DFT results

crystal  space group  system  method  remark  result  observed
CuBS2  I-42d  +4.5% uniaxial strain along [001]  DFT (PBEsol)  -  volume 14.0 Å³ per atom  -
Hf2TiTe6  #12  -  r²SCAN+rVV10  without LO-TO splitting  highest zone-center phonon frequency 237 cm⁻¹  -
CsGaTe2  #5  -  BLYP  doubtful: it includes the strain energy of another functional's geometry  formation energy -0.77 eV per atom  -
PtAu  #166  -  DFT (PBEsol)  without LO-TO splitting  highest zone-center phonon frequency 177 cm⁻¹  -
Bi2OS2  #12  -  SevenNet-0+D3(BJ) (machine-learned potential)  -  formation energy -0.75 eV per atom  -
AgAl7  #10  -  MACE-MPA-0 (machine-learned potential)  -  lowest optical phonon at the zone centre (negative if imaginary) 65.10 cm⁻¹  -
Fr2WOCl5  #107  biaxially strained by +3% in the (001) plane  SG4  doubtful: the average over energy may be far from the value at the Fermi level itself, and can even change the other way  density of states within about 0.2 eV of the Fermi level 0.546 states/eV per atom  -
In2GaBSb2As2  Pmm2  -  DFT (PBEsol)  -  lowest optical phonon at the zone centre (negative if imaginary) 36.93 cm⁻¹  -
Cs2Rb2HFBr2  #10  -  EV93  doubtful  hole mass (harmonic mean over directions) 2.753 m_e  -
P2SSe2  #166  -  rVV10  -  lowest optical phonon at the zone centre (negative if imaginary) -89.63 cm⁻¹  -
Ti2IrAl5  #21  -  DFT (r2SCAN)  -  electron-phonon coupling constant λ 0.563; electrons' mean free path at 300 K 3.974 nm  -
Hf2SnSe4Te2  #156  at the lattice parameters of Hf2TiSe4Te2  DFT (r2SCAN)  -  density of states within about 0.2 eV of the Fermi level 0.182 states/eV per atom  -
La2CoSn  #160  -  DFT (PBEsol)  -  lowest optical phonon at the zone centre (negative if imaginary) 80.63 cm⁻¹  -
ZnTlAlSe3Te  #1  biaxially strained by -1.5% in the (001) plane  DFT (PBEsol)  without LO-TO splitting  highest zone-center phonon frequency 353 cm⁻¹  -
Fe2Pd2Al  #166  at the lattice parameters of Fe2Co2Al  DFT (r2SCAN)  -  density of states within about 0.2 eV of the Fermi level 0.591 states/eV per atom; spin polarisation near the Fermi level -49.08 %; largest spin moment on one atom 2.753 μB  -
SiP  R3m  -  RPA@r²SCAN  -  formation energy -0.17 eV per atom  SiP (Cmc21): formation enthalpy = -61.9 kJ/mol (298 K)
F  Cmce  -  DD-r²SCANH  -  computed band gap 13.21 eV  -
VOCl  #59  -  DFT (LDA)  -  density of states within about 0.4 eV of the Fermi level 0.809 states/eV per atom; spin polarisation near the Fermi level 99.94 %; largest spin moment on one atom 2.102 μB  ordered moment = 1.3 μB (for V, roughly, at 2 K, by neutron diffraction, on a powder)
MgCdSe2  #115  at the lattice parameters of MgCdS2  DFT (r2SCAN)  -  mean distance to the nearest neighbour 2.473 Å; mean distance from the Se site to its 4 nearest neighbours 2.497 Å  -
Ba2GaTaO6  #225  -  DFT (r2SCAN)  -  lowest optical phonon at the zone centre (negative if imaginary) 131.9 cm⁻¹; mean lattice thermal conductivity at 300 K 7.697 W/(m K); mean lattice thermal conductivity at 300 K with a single isotope of each element 7.727 W/(m K)  -
Ca2SbBr  #123  -  DFT (r2SCAN)  -  hole mass (harmonic mean over directions) 0.168 m_e  -
Fe4Ga3  #139  at the lattice parameters of Fe4Al3  DFT (r2SCAN)  -  lowest optical phonon at the zone centre (negative if imaginary) 100.7 cm⁻¹  -
Mg3Zn3S2Te4  #8  -  DFT (r2SCAN)  -  static dielectric constant 8.9  -
WFeCoSi  F-43m  on the lattice of NbFeCoSi  BEEF-vdW  -  density of states within about 0.2 eV of the Fermi level 0.811 states/eV per atom; mean Fermi velocity 2.728 10⁵ m/s; spin polarisation near the Fermi level 13.87 %; largest spin moment on one atom 1.398 μB  -